Within SevenNet-l3i5 (machine-learned potential), CuSO4 (Pmn21, orthorhombic) is found to have a volume of 12.7 Å³/atom. Experiment gives CuSO4 (Pnma) a volume of 11.30 Å³/atom (diffraction).
SnGeSi2O8 (Imm2, orthorhombic) (biaxial ε∥ = -1%, (001) plane) was studied in PBEsol, where its lattice constant a equals 6.101 Å, its lattice constant b equals 6.252 Å, its lattice constant c equals 5.792 Å, its density equals 5.644 g/cm³, its mean distance to the nearest neighbour equals 1.804 Å and its shortest distance from O to its first shell of neighbours equals 1.756 Å.
TiMo3 (Pm-3n, cubic) was studied in PBE, where its volume equals 16.0 Å³/atom.
ZrWTa4C6 (P3m1, trigonal) was studied in TPSS, where its density of states within about 0.4 eV of the Fermi level equals 0.317 states/eV per atom.
In4AlP3As2 (R3m) (-1.6% biaxial strain in the (0001) plane) was studied in GFN1-xTB (tight binding), where its volume equals 25.1 Å³/atom.
Within HSE06, Mn6Hg2CN (P4/mmm) is found to have a theoretical band gap of 0.00 eV.
InCdLa6C2 (P4/mmm, tetragonal) (biaxial ε∥ = +2.4%, (110) plane) was studied in PBEsol, where its lattice constant a equals 5.181 Å, its lattice constant c equals 10.56 Å, its density equals 6.361 g/cm³, its mean distance to the nearest neighbour equals 2.800 Å, its shortest distance from Cd to its first shell of neighbours equals 3.586 Å and its longest distance from Cd to its first shell of neighbours equals 3.740 Å.
Zr3N (R-3c) (-2.25% biaxial strain in the (0001) plane) was studied in BLYP, where its lowest optical phonon at the zone centre (negative if imaginary) equals 96.24 cm⁻¹.
α-Ge3N4 (biaxial ε∥ = -2%, (0001) plane) was studied in PBEsol, where its theoretical smallest direct gap equals 2.664 eV.
Within r2SCAN, W4S3Se5 (P3m1, trigonal) (P3m1 ordered phase, 25% dissimilar pairs) (remark: doubtful: it includes the strain energy of another functional's geometry) is found to have an energy relative to the P3m1 order with 30% unlike pairs of 2.767 meV/atom.
A sheet of InOCl was studied in WC, where its electron affinity equals 4.92 eV.
Within mBJ, Zn6S3SeTe2 (P3m1, trigonal) is found to have a theoretical band gap of 1.54 eV.
Pb8SeTe7 (C2/m, monoclinic) (+0.8% uniaxial strain parallel to [010]) was studied in PBE, where its longest distance from Pb to its first shell of neighbours equals 3.311 Å and its mean transverse strain equals -0.244 %.
Within PBE+U, RbMnMo2O8 (C2/m) is found to have a largest spin moment on one atom of 3.820 μB.
Within GW (G0W0@PBE), SnGeO4 (I-4m2, tetragonal) (+1.2% uniaxial strain parallel to [001]) is found to have a theoretical band gap of 2.45 eV.
Within PBE+D3(BJ), Te2As2S (C2/m, monoclinic) is found to have a lattice constant a of 13.34 Å, a lattice constant b of 3.867 Å, a lattice constant c of 9.633 Å, a density of 5.888 g/cm³, a mean distance to the nearest neighbour of 2.626 Å and a β of the conventional cell of 97.16 °.
AlGaP2 (R3m, rhombohedral) was studied in r2SCAN, where its volume equals 20.7 Å³/atom.
Mg2SSe (P4/mmm, tetragonal) (+0.75% uniaxial strain parallel to [110]) was studied in MACE-MPA-0 (machine-learned potential), where its lowest optical phonon at the zone centre (negative if imaginary) equals 84.74 cm⁻¹.
Within r2SCAN+rVV10, AgCuPdSn (R3m) is found to have a theoretical band gap of 0.00 eV.
Within PET-OMat-S (machine-learned potential), Ni3CoGeSi3 (Pm, monoclinic) is found to have a bulk modulus of 163 GPa.
MoTaTe4 (P-6m2, hexagonal) (+2.4% (0001) biaxial strain, out-of-plane dimension fixed) was studied in PBE, where its density of states within about 0.2 eV of the Fermi level equals 0.522 states/eV per atom.
Within PBE, a sheet of HfSnS2Se2 is found to have a formation energy of -0.84 eV/atom.
Zr3HfO8 (P-4m2, tetragonal) (-2.4% (001) biaxial strain, out-of-plane dimension fixed) was studied in PBE (remark: doubtful), where its hole mass (harmonic mean over directions) equals 1.192 m_e.
Within PET-MAD-S 1.6 (machine-learned potential), HfY2GeO7 (Cm, monoclinic) (at 7.5 GPa) is found to have a volume of 11.7 Å³/atom.